DFT results

1. HgBaSe₂ [Pmc2₁]: r²SCAN0 lattice constant a 4.389 Å, lattice constant b 15.014 Å, lattice constant c 7.673 Å [expt.: a = 4.358, b = 14.881, c = 7.59 Å (153 K, diffraction, on the paper's own axes)]